1. Ni2P (P-62m, #189): PBEsol average volume per atom 11 Å^3/atom [experiment: volume 11.17 Å³/atom (diffraction)]
2. VSn3S7Se (P3m1), +2% biaxial strain in the (0001) plane, other dimensions held: LDA D(E) averaged from about 0.4 eV below to about 0.4 eV above EF 0.319 states/eV per atom, spin polarisation near the Fermi level 69.62 %, largest local magnetic moment (spin contribution) 1.605 μ_B
3. ZrSiGe2 (P3m1, #156): PBEsol formation energy from the elements 0.3 eV per atom
4. ScCu2InO4 (C2/m, #12), +3% uniaxial strain along [001]: r2SCAN (remark: doubtful) reciprocal of the direction-averaged inverse hole effective mass 3.391 mₑ
5. hexagonal close-packed La: r2SCAN D(E) averaged from about 0.2 eV below to about 0.2 eV above EF 1.455 states/eV per atom, average electron speed at the Fermi level 4.530 10⁵ m/s
6. Pd3Nb2S8 (Pbam, #55): r2SCAN reciprocal of the direction-averaged inverse hole effective mass 0.783 mₑ
7. TiSiO4 (P2, #3), +4.5% shear strain between [100] and [001]: PBEsol mean NN distance 1.676 Å, min. O–1NN distance 1.624 Å, longest O bond length in the first coordination shell 1.820 Å
8. Hf2ZrVSe8 (P-3m1, #164), -2% biaxial strain in the (0001) plane: PBE+D3(BJ) magnetization M 0.1 μB per atom
9. Ta2Nb3N5 (R-3m, #166): r2SCAN formation energy from the elements -1.1 eV per atom
10. Al5InP6 (P31m, #157): PBEsol C13 44.54 GPa, C33 165.9 GPa, C44 34.05 GPa, Voigt-Reuss-Hill Poisson ratio ν_VRH 0.285, empirical-model Hv 6.303 GPa, longitudinal wave velocity of the polycrystalline aggregate 6.989 km s⁻¹
11. In4TeSe2S (P3m1, #156): HSE06@PBE calculated electronic band gap 0.7 eV
12. Cu2WS4, two-dimensional structure, +1% biaxial strain in its plane: HSE06 electron affinity (EA) 4.1 eV
13. Al7As4Sb3 (R3m, #160), -0.5% biaxial strain in the (0001) plane: PBE electron effective mass m* 0.09 mₑ
14. SiO2 (C2221): LDA lattice constant a 4.913 Å, b-axis length 8.847 Å, cell parameter along the c axis 8.146 Å, volumetric mass density 2.254 g/cm³, mean NN distance 1.607 Å, closest interatomic contact involving silicon 1.602 Å [experiment: a = 5.034, b = 8.755, c = 8.212 Å (diffraction, on the paper's own axes), density 2.26 g/cm³ (α-tridymite, natural mineral)]
15. PtPd2NiSi4 (Pm), +2.25% shear strain between [001] and [010]: SevenNet-0 (machine-learned potential) elastic strain energy 0.953 meV atom⁻¹, tangential stress 0.933 GPa
16. LiBaF3 (Pm-3m, #221): PBE (remark: without LO-TO splitting) ω_max(Γ) 348 1/cm
17. bcc Fe (Im-3m, #229): WC magnetization M 2.2 μB per atom [experiment: saturation moment per atom 2.22 μB (magnetization)]
18. full-Heusler Co2FeAl: PBE average volume per atom 12 Å^3/atom
19. CaPbZrHfO6 (I-4, #82): PBEsol average volume per atom 13 Å^3/atom
20. Ni3Si (Pm-3m), -1% biaxial strain in the (001) plane: PET-OMat-S (machine-learned potential) average volume per atom 11 Å^3/atom
21. Sn2HfTiO6 (Amm2), on the lattice of Pb2HfTiO6: mBJ calculated direct gap Eg,dir 2.269 eV
22. Ta2MoCo9 (R3m, #160), +0.8% biaxial strain in the (0001) plane: PBEsol lattice constant a 5.107 Å, cell parameter along the c axis 18.31 Å, volumetric mass density 11.90 g/cm³, mean NN distance 2.457 Å, min. Co–1NN distance 2.399 Å, longest Co bond length in the first coordination shell 2.708 Å
23. Zn5Se2Te3 (I-4m2): PBE0 calculated electronic band gap 2.6 eV
24. Mg2Cd3SeTe4 (Cm, #8), +3% uniaxial strain along [010]: PBE longest Cd bond length in the first coordination shell 2.876 Å, mean transverse strain ε_trans -1.032 %
25. FeCoB (Fmmm, #69), +1.6% biaxial strain in the (100) plane, other dimensions held: PBEsol mean NN distance 2.123 Å, min. Co–1NN distance 2.135 Å, longest Co bond length in the first coordination shell 2.699 Å
26. GaAl2B2N5 (R3m, #160): PET-OMat-S (machine-learned potential) average volume per atom 9 Å^3/atom
27. TiWSi4 (Amm2, #38): PBEsol average volume per atom 14 Å^3/atom
28. ZrMoN2 (P-6m2, #187), -1.5% biaxial strain in the (0001) plane: LDA D(E) averaged from about 0.2 eV below to about 0.2 eV above EF 0.253 states/eV per atom
29. wurtzite GaN (P63mc): LDA calculated electronic band gap 1.7 eV [experiment: band gap 3.4 eV (hexagonal)]
30. BaPbPI (Pmm2, #25): PBE0 calculated direct gap Eg,dir 2.130 eV
31. hexagonal BN, -2.4% biaxial strain in the (0001) plane: GW (G0W0@PBEsol) calculated electronic band gap 5.3 eV [experiment: unstrained BN (P63/mmc): optical gap 5.96 eV (deep-UV photoluminescence)]
32. LiAlS2 (P3m1, #156): SevenNet-l3i5 (machine-learned potential) formation energy from the elements -0.9 eV per atom